* NiAs-type ferrous telluride, -0.5% uniaxial strain along [0001]: PBE+rVV10L net magnetic moment 0.75 μB/atom
* tetragonal Ba₂RuPbO₆ (P4/mmm, tetragonal), +1.2% uniaxial strain along [100]: PBEsol net magnetic moment 0.28 μB/atom
* Pt5NiSn5 (P21/m): PBE net magnetic moment 0.00 μB/atom
* hexagonal Fe₂AsBr (P6̄m2, hexagonal): PBE net magnetic moment 1.03 μB/atom
* orthorhombic SrVMn₂O₇ (Pmmn, orthorhombic): r2SCAN net magnetic moment 0.64 μB/atom
* trigonal V₃ReS₆Se₂ (P3m1, trigonal): PBE+D3(BJ) net magnetic moment 0.14 μB/atom
* orthorhombic PdNi (Pmmn, orthorhombic), spins ferromagnetic: LDA net magnetic moment 0.51 μB/atom
* trigonal Mn₂AsBr (P3m1, trigonal), at 4 GPa: HSE06 net magnetic moment 0.00 μB/atom
* tetragonal VFe₂Co (P4/mmm, tetragonal), -1.5% uniaxial strain along [100]: rev-vdW-DF2 (remark: doubtful) net magnetic moment 1.05 μB/atom
* rhombohedral TiCrCo₂Sb₂ (R3m, rhombohedral), +1% uniaxial strain along [11-20]: PBEsol net magnetic moment 0.33 μB/atom
* rhombohedral K₄CrPtF₁₂ (R3̄m, rhombohedral), +0.5% biaxial strain in the (0001) plane: r2SCAN net magnetic moment 0.11 μB/atom
* body-centered cubic iridium: PBEsol (remark: doubtful) net magnetic moment 0.41 μB/atom
* rhombohedral FeCoNi₂ (R3̄m, rhombohedral): PBEsol net magnetic moment 1.38 μB/atom
* CrVS4 (P-6m2), +1.5% biaxial strain in the (0001) plane, other dimensions held: LDA net magnetic moment 0.00 μB/atom
* TiVP2 (Imm2), +0.8% biaxial strain in the (010) plane: r2SCAN net magnetic moment 0.20 μB/atom
* orthorhombic Tl₂NiAlF₇ (Imma, orthorhombic): PBE+U net magnetic moment 0.00 μB/atom
* rhombohedral VSi₄C₅ (R3m, rhombohedral): PBE net magnetic moment 0.06 μB/atom
* orthorhombic NaFeMnO₄ (Imma, orthorhombic): PBEsol net magnetic moment 0.27 μB/atom
* orthorhombic Ni₂Ta₂O₇ (Ima2, orthorhombic): PBE+U net magnetic moment 0.00 μB/atom
* tetragonal MnCoPt₃Ni₃ (P4̄m2, tetragonal): PBE net magnetic moment 1.12 μB/atom
* SrNi6B4 (P-3m1): PBE net magnetic moment 0.00 μB/atom
* tetragonal Fe (elemental iron) (I4/mmm, tetragonal), +2.25% shear strain between [100] and [001]: PBEsol net magnetic moment 0.00 μB/atom; vs measured: Fe (bct, I4/mmm): saturation moment per atom = 2.2 μB (40 K, 0.8 nm film on MgO(001), Au capped, polarised neutron reflection)
* orthorhombic Co₂Cr₃MnC₄ (Cmcm, orthorhombic): PBE net magnetic moment 0.00 μB/atom
* monoclinic MnSiCO (Cm, monoclinic), -1.5% biaxial strain in the (001) plane: revTPSS net magnetic moment 0.00 μB/atom
* Cr4GeO8 (C2/m): PBE+U net magnetic moment 0.92 μB/atom
* Cu2Co3Pt (Cmmm): revPBE net magnetic moment 0.86 μB/atom
* MnCr2S4 (C2/m): r2SCAN net magnetic moment 0.14 μB/atom; vs measured: MnCr2S4 (Fd-3m): saturation moment per atom = 0.1757 μB (single crystal, 1.8 K, SQUID magnetometry)
* VHfS2Se2, sheet: PBEsol net magnetic moment 0.18 μB/atom
* RuS2 (P-3m1): r2SCAN net magnetic moment 0.43 μB/atom
* monoclinic Pt₂RuNiSi₄ (Pm, monoclinic): r2SCAN net magnetic moment 0.05 μB/atom
* rhombohedral TiNbO₄ (R3̄m, rhombohedral), on the lattice of HfNbO4: PBE net magnetic moment 0.17 μB/atom
* Mg2CeLa (Fm-3m), +1% biaxial strain in the (001) plane, other dimensions held: PBEsol net magnetic moment 0.23 μB/atom